Calculated properties

According to PBE, MgMnSe$_{2}$ (space group No. 8) has an a-axis lattice constant of 15.49 Å, a lattice constant b of 4.234 Å, a c of 9.980 Å, a mass density of 3.735 g/cm^3, a mean nearest-neighbour (NN) spacing of 2.562 Å and an interaxial angle β in the conventional cell of 104.9 degrees.
When unstrained BaZrO3 (perovskite, Pm-3m) is measured, the band gap is 5.0 eV (powder, optical spectroscopy). At the GW (G0W0@PBE) level, cubic BaZrO$_{3}$ (space group No. 221) ((001) plane strained biaxially by +1.5%) shows a calculated band gap of 4.43 eV.
At the PBEsol level, MoCo2Al (space group P4/mmm) shows a density of electronic states g(E) within roughly 0.2 eV on either side of the Fermi level of 1.150 states/eV per atom, a mean Fermi speed of 2.401 10⁵ m/s and a spin polarization ratio near the Fermi energy of -10.34 %.
According to PBEsol, In$_{2}$NP (space group No. 156) (shear strain of +1.5% between the [11$\bar{2}$0] and [0001] directions) has a density of electronic states g(E) within roughly 0.2 eV on either side of the Fermi level of 0.127 states/eV per atom, an energy relative to the unstrained structure of 0.375 meV per atom and a shear stress component of 0.401 GPa.
As measured, K2SiF6 (Fm-3m) has a volume of 14.99 Å³/atom (diffraction). According to SCAN, cubic K$_{2}$SiF$_{6}$ (space group No. 225) has an average volume per atom of 14.3 A^3/atom.
At the PBEsol level, La$_{8}$N$_{4}$Te$_{3}$Se$_{3}$ (space group No. 6) shows a mass density of 6.338 g/cm^3, a mean nearest-neighbour (NN) spacing of 2.617 Å, an a-axis lattice constant of 6.784 Å, a lattice constant b of 4.155 Å, a c of 16.61 Å and an interaxial angle β in the conventional cell of 91.35 degrees.
At the r2SCAN+rVV10 level, Si5C7 (space group Amm2) (at 1 GPa) shows a density of electronic states g(E) within roughly 0.4 eV on either side of the Fermi level of 0.226 states/eV per atom.
At the PBE level, CdZnPt$_{2}$F$_{12}$ (space group No. 2) ((001)-plane biaxial strain: -4.5%, cell clamped out of plane) shows a calculated smallest direct gap of 2.162 eV.
At the PBEsol level, CdMnZnS$_{3}$ (space group No. 44) ((001) plane strained biaxially by -1.5%) shows an a-axis lattice constant of 3.811 Å, a lattice constant b of 3.828 Å, a c of 17.15 Å, a mass density of 4.365 g/cm^3, a mean nearest-neighbour (NN) spacing of 2.356 Å and a minimum first-shell coordination distance d$_{min}$ of Zn of 2.320 Å.
According to RPBE, WCu5 (space group R-3c) (remark: doubtful: it includes the strain energy of another functional's geometry) has a heat of formation of 0.38 eV per atom.
According to PBEsol, GeTiCSn (space group No. 156) has a density of electronic states g(E) within roughly 0.2 eV on either side of the Fermi level of 0.685 states/eV per atom and a mean Fermi speed of 2.730 10⁵ m/s.
According to PBEsol, TlInClBr (space group No. 99) has a heat of formation of -0.82 eV per atom.
According to PBEsol, ZrTiO4 (space group R-3m) has an average volume per atom of 10.0 A^3/atom.
According to PBE+D3(BJ), Ga2SeS (space group P-6m2) (-0.8% uniaxial strain along [1-100]) has an a-axis lattice constant of 3.675 Å, a c of 15.68 Å, a mass density of 4.516 g/cm^3, a mean nearest-neighbour (NN) spacing of 2.412 Å, a minimum first-shell coordination distance d$_{min}$ of Se of 2.453 Å and a maximum first-shell Se–neighbour separation r$_{max}$ of 2.457 Å.
At the PBE level, NbMoAl4 (space group F222) (at 10 GPa) shows an average volume per atom of 15.1 A^3/atom.
At the LDA level, Sc2GeSb2Se7 (space group P-3m1) (+1.5% biaxial strain in the (0001) plane) shows a calculated smallest direct gap of 0.398 eV.
As measured, MoIr (Pmma) has a band gap of 0 eV (a metal, no gap). At the PBEsol level, AuCd-type MoIr shows a calculated band gap of 0.00 eV.
At the PBE+D3(BJ) level, Sn4SSe7 (space group Pm) (on the lattice of Mo4SSe7) shows a mean nearest-neighbour (NN) spacing of 2.580 Å and an average Sn-site bond length (6 nearest neighbors) of 2.843 Å.
According to HSE06@PBE, a 2D form of ZrSnS$_{4}$ (+2.4% in-plane uniaxial strain perpendicular to the shortest lattice vector, other dimensions fixed) has a calculated band gap of 1.15 eV.
According to PBEsol, SnGe$_{2}$SiO$_{8}$ (space group No. 5) has a minimum first-shell coordination distance d$_{min}$ of Ge of 1.744 Å and a maximum first-shell Ge–neighbour separation r$_{max}$ of 1.758 Å.
According to PET-MAD-S 1.6 (machine-learned potential), NaLiB$_{2}$H$_{8}$ (space group No. 38) (remark: without LO-TO splitting) has a maximum zone-center phonon frequency (no LO-TO splitting) of 2515 cm⁻¹.
At the Tersoff (force field) level, ordered Si$_{0.25}$Ge$_{0.75}$ (space group No. 187) (uniaxial strain ∥ [1$\bar{1}$00]: +2%, transverse dimensions constant) (remark: without LO-TO splitting) shows a maximum zone-center phonon frequency (no LO-TO splitting) of 490 cm⁻¹.
At the SevenNet-0 (machine-learned potential) level, Ba$_{2}$SrHf$_{3}$O$_{9}$ (space group No. 123) shows a K$_{0}$ of 164 GPa.
According to PBE, W$_{2}$MoGeSi$_{5}$ (space group No. 8) ((001) plane strained biaxially by +1.5%) has a maximum first-shell Si–neighbour separation r$_{max}$ of 2.745 Å and a strain component in the direction normal to (001) of -0.519 %.